Calculated properties

| Formula | Space group | System | Method | Remark | Calculated E_gap [eV] | lab value |
|---|---|---|---|---|---|---|
| GeSiO4 | Cmmm | -0.8% biaxial strain in the (001) plane | GW (G₀W₀@PBE) | - | 5.18 | - |
| Sn₃S₂Se | C2/m, no. 12 | under uniaxial strain of +2% in the [001] direction, other dimensions fixed | HSE06@PBE | - | 0.73 | - |
| YInN2 | P-3m1 | at 2 GPa | HSE06@PBE | - | 1.91 | - |
| NbW | Pm-3m, no. 221 | at a pressure of 12 GPa | optB88-vdW | - | 0.00 | - |
| BaCa₂Sn₃O₉ | P4/mmm, no. 123 | - | GGA-PBE | doubtful | 1.08 | - |
| wurtzite aluminum antimonide | P6₃mc, no. 186 | initial space group Cmc21 | HSEsol | - | 1.56 | AlSb (zincblende, F-43m): band gap 1.58 eV (300 K) |
| SrCu2O2 | I41/amd | +1% biaxial strain in the (110) plane | PBE+D4 | - | 1.67 | unstrained SrCu2O2 (tetragonal, I41/amd): band gap 3.3 eV (direct) |
| wurtzite CuCl | P63mc | - | HSE | - | 1.65 | CuCl (F-43m): band gap 3.4 eV (4 K) |
| ordered PbS₀.₂₅Se₀.₇₅ | P4/mmm, no. 123 | - | HSE06@PBE | - | 0.47 | - |
| PbGeO2 | P4/nmm | - | DFT-LDA | - | 1.20 | - |
| barium zincate | P3₁21, no. 152 | - | HSE06@PBE | - | 3.85 | - |
| RbCdF3 | Pm-3m | -2.25% biaxial strain in the (110) plane | GW (G₀W₀@PBE) | - | 5.96 | - |
| CsCl-type lithium chloride | - | - | GW (G₀W₀@PBEsol) | - | 6.52 | LiCl (Fm-3m): band gap 9.4 eV |
| P₂WO₈ | Pnnm, no. 58 | - | HSE06@PBE | - | 3.49 | - |
| Au₂MgSnTe₄ | I-42m, no. 121 | at a pressure of 1 GPa | DFT-LDA | - | 0.00 | - |
| MoAl₅ | P6₃22, no. 182 | ε_[0001] = +2%, uniaxial | optB86b-vdW | - | 0.00 | - |
| ordered Mg₀.₂₅Cd₀.₂₅Zn₀.₅O | Amm2, no. 38 | (001) biaxial strain, ε = +2.4% | PBEsol+D3(BJ) | - | 0.67 | - |
| Be₂Ge | Fm-3m, no. 225 | - | GGA-PBE | - | 0.00 | - |
| RhPtO₄ | Pmmm, no. 47 | (001) biaxial strain, ε = +2.4% | GGA-PBEsol | - | 0.00 | - |
| SiSn | Imm2 | - | revTPSS | - | 0.00 | - |
| PbAl₂TiO₆ | P4/mmm, no. 123 | at a pressure of 5 GPa | GGA-PBE | - | 0.54 | - |
| KSn₂Cl₅ | I4/mcm, no. 140 | at a pressure of 4 GPa | r²SCAN | - | 2.98 | - |
| TiRu₃O₈ | C2/m, no. 12 | ε_[001] = -3%, uniaxial | optB88-vdW | - | 0.00 | - |
| TaSnTe₄ | - | two-dimensional structure | GGA-PBE | - | 0.00 | - |